When NaHF$_2$ [R$\bar{3}$m] is calculated with r2SCAN+rVV10, the calculated VBM–CBM gap is 7.77 eV.
We ran G0W0 with spin-orbit coupling on Bi$_2$Ti$_3$As$_2$O$_{12}$ [R3] and found that its calculated VBM–CBM gap is 3.79 eV.
We ran GW (G0W0 from r2SCAN) on alpha-LiAlH$_4$ and found that its calculated VBM–CBM gap is 7.44 eV.
When Cs2AgAlF6 [R-3m] is calculated with hybrid DFT (HSE06), the calculated VBM–CBM gap is 5.55 eV.
As measured, MoO3 (Pnma) has a band gap of 2.8 eV (powder, diffuse reflectance). We ran DD-r2SCANH with spin-orbit coupling on MoO$_3$ [I4mm] and found that its calculated VBM–CBM gap is 1.36 eV.
We ran HSE06 with spin-orbit coupling on Hg$_2$Mo$_4$Te$_3$Se$_5$ [Pm] and found that its calculated VBM–CBM gap is 1.08 eV.
We ran hybrid DFT (HSE06) on vacancy-ordered double perovskite Rb2PdBr6 [Fm-3m] and found that its calculated VBM–CBM gap is 1.29 eV.
We ran DFT (r2SCAN) on AlNbN$_2$ [P6$_3$/mmc] and found that its calculated VBM–CBM gap is 1.07 eV.
Measurements on AgSbS2 (phase not stated) find a band gap of 1.72 eV. When AgSbS$_2$ [Cmc2$_1$] is calculated with DD-r2SCANH with spin-orbit coupling, the calculated VBM–CBM gap is 1.54 eV.
When Pb2(CO3)F2 [Cm] is calculated with hybrid DFT (HSE06), the calculated VBM–CBM gap is 4.05 eV.
When AgC$_4$N$_3$ [Ima2] is calculated with DD-r2SCANH with spin-orbit coupling, the calculated VBM–CBM gap is 6.21 eV.
When In$_2$(NO$_2$)Cl$_5$ [P1] is calculated with hybrid DFT (HSE06), the calculated VBM–CBM gap is 4.40 eV.